{"compound": "Ag₂SiSTe₂", "space_group": "Cmc2₁", "method": "r2SCAN", "mean electron mass [m_e]": 0.17}
{"compound": "CrAs2", "space_group": "P63/mmc", "method": "PBEsol+DMFT", "calculated band gap [eV]": 0.00}
{"compound": "Y₃AsTe₂", "space_group": "P-3m1", "method": "r2SCAN", "volume [Å³/atom]": 27.7}
{"compound": "ordered V₂Al₀.₅In₀.₅C", "space_group": "P-6m2", "system": "1 + 1 superlattice", "method": "vdW-DF", "remark": "doubtful: it includes the strain energy of another functional's geometry", "energy of formation [eV/atom]": -0.43}
{"compound": "scheelite-type CaMoO4", "space_group": "I41/a", "method": "r2SCAN", "density [g/cm³]": 4.253, "mean distance to the nearest neighbour [Å]": 1.891, "lattice constant a [Å]": 5.236, "lattice constant c [Å]": 11.39, "mean distance from Mo to its 4 nearest neighbours [Å]": 1.780, "expt.": "density 4.256 g/cm³ (scheelite, 298 K, X-ray diffraction), a = 5.222, c = 11.425 Å (diffraction)"}
{"compound": "Ba2SrMgSe2S2", "space_group": "Pm", "system": "1 + 1 superlattice", "method": "HSE06", "mean distance from S to its 6 nearest neighbours [Å]": 3.043, "mean distance from Se to its 6 nearest neighbours [Å]": 3.121}
{"compound": "4H-SnS₂", "method": "rev-vdW-DF2", "mean electron mass [m_e]": 0.36}
{"compound": "MgSnSi2O6", "system": "sheet, two layers, parallel, Sn over Si", "method": "rev-vdW-DF2", "remark": "doubtful", "electron affinity [eV]": 1.58}
{"compound": "CaLaSe2", "space_group": "P4/mmm", "method": "RPA@r²SCAN", "energy of formation [eV/atom]": -2.13}
{"compound": "NbIrSi (niobium iridium silicide)", "space_group": "F-43m", "method": "PBEsol", "Poisson's ratio (Hill average)": 0.324, "longitudinal speed of sound in a polycrystal [km/s]": 5.767, "transverse speed of sound in a polycrystal [km/s]": 2.946, "elastic Debye temperature [K]": 381.9}
{"compound": "MoRuSi (molybdenum ruthenium silicide)", "space_group": "Pnma", "method": "SOGGA", "calculated band gap [eV]": 0.00}
{"compound": "CaMgSn2O6", "space_group": "C2/m", "system": "2 + 2 superlattice", "method": "PBEsol", "volume [Å³/atom]": 11.5}
{"compound": "wurtzite ZnS", "space_group": "P6₃mc", "method": "HSE06", "calculated band gap [eV]": 3.35, "expt.": "band gap 3.91 eV (2H, 2 K, gap at Gamma)"}
{"compound": "Ti-Ni-Pt compound Ti₆NiPt", "space_group": "F4₁32", "system": "2 + 2 superlattice", "method": "EAM (force field)", "bulk modulus [GPa]": 119}
{"compound": "MgAl₂Se₂S₂", "space_group": "C2", "system": "1 + 1 superlattice", "method": "PBEsol", "hole mass (harmonic mean over directions) [m_e]": 1.164, "shear modulus (Hill average) [GPa]": 20.13, "Young's modulus (Hill average) [GPa]": 51.41, "highest zone-centre vibration of the computed cell [cm⁻¹]": 432.6, "Poisson's ratio (Hill average)": 0.277, "longitudinal speed of sound in a polycrystal [km/s]": 4.621}
{"compound": "TaNb2Ge2", "space_group": "P4/mbm", "method": "r2SCAN", "density [g/cm³]": 10.24, "mean distance to the nearest neighbour [Å]": 2.608, "lattice constant a [Å]": 6.835, "lattice constant c [Å]": 3.555, "mean distance from Ge to its 9 nearest neighbours [Å]": 2.674}
{"compound": "TiPtCuAu", "space_group": "I-4m2", "method": "PBEsol", "density of states within about 0.4 eV of the Fermi level [states/eV per atom]": 0.734, "spin polarisation near the Fermi level [%]": 7.83, "largest spin moment on one atom [μB]": 0.208}
{"compound": "ordered Hf₀.₅Zr₀.₅Ni₂Si₂", "space_group": "Cmme", "system": "2 + 2 superlattice", "method": "optPBE-vdW", "volume [Å³/atom]": 13.9}
{"compound": "Ni2AsSe2", "system": "sheet, two layers, turned 180°, Se over As", "method": "HSE06+D3(BJ)", "density of states within about 0.2 eV of the Fermi level [states/eV per atom]": 0.290}
{"compound": "MnFe3PdNi", "space_group": "Pm", "method": "PBEsol", "remark": "doubtful", "density of states within about 0.4 eV of the Fermi level [states/eV per atom]": 1.036, "spin polarisation near the Fermi level [%]": -9.46, "largest spin moment on one atom [μB]": 2.440}
{"compound": "HfInN₂ (hafnium indium nitride)", "space_group": "P4/nmm", "system": "2 + 2 superlattice", "method": "PBEsol", "volume [Å³/atom]": 12.1}
{"compound": "NbAu4Ag", "space_group": "P4/mmm", "method": "GAM", "energy of formation [eV/atom]": 0.01}
{"compound": "Au2In3", "space_group": "P-3m1", "method": "PET-OMat-S (machine-learned potential)", "energy of formation [eV/atom]": -0.20}
{"compound": "CsCN", "space_group": "R3m", "method": "r2SCAN", "median energy of the optical transitions [eV]": 11.38}